Simulation summary

Crystal & Symmetry & System & Functional & Remark & Result & measured \\
\hline
Ni2SiO4 & Fd-3m & - & HSE06+D3 & D3 may have made this false; in its own antiferromagnetic order & net magnetization 0.0 μ_B/atom & - \\
Nb3Se5Cl7 & P21/m & - & revTPSS & it relaxed far from the starting structure & V/N 32 A^3/atom & volume 24.81 Å³/atom (diffraction) \\
normal spinel MgAl2O4 & - & - & r²SCAN0 & - & characteristic Debye temperature Θ 878 K & Debye temperature 884 K (spinel, from elastic constants) \\
chalcopyrite-type ZnGeP2 & - & - & optB88-vdW & - & isotropic shear modulus 48.6 GPa; tensile modulus (isotropic) 120 GPa; isotropic transverse contraction ratio 0.232; elastic stiffness c11 119 GPa; elastic stiffness c12 51.0 GPa; elastic stiffness c13 52.5 GPa & - \\
anglesite (PbSO4) & Pnma & - & r²SCAN+D3 & - & high-frequency dielectric constant ε∞ 3.56 & - \\
tetragonal Na3PS4 & - & - & revPBE+D3 & - & V/N 20 A^3/atom & volume 21.44 Å³/atom (300 K, diffraction) \\
Tb4GaSbS9 & Aea2 & - & optB86b-vdW & - & V/N 22 A^3/atom & volume 21.94 Å³/atom (293 K, diffraction) \\
Ba3Sr2Ti5O15 & C2/m & - & r²SCAN0 & - & V/N 12 A^3/atom & - \\
rock-salt YbS & - & using the r²SCAN-relaxed structure & HSE06 & - & calculated min. direct gap 0.88 eV & - \\
full-Heusler Pd2TiSn & - & - & optB88-vdW & - & net magnetization 0.0 μ_B/atom & - \\
Bi2ZnB2O7 & Pba2 & - & B3LYP & - & high-frequency dielectric constant ε∞ 4.00 & - \\
bismuthinite (Bi2S3) & Pnma & - & rev-vdW-DF2 & - & V/N 25 A^3/atom & volume 24.91 Å³/atom (diffraction) \\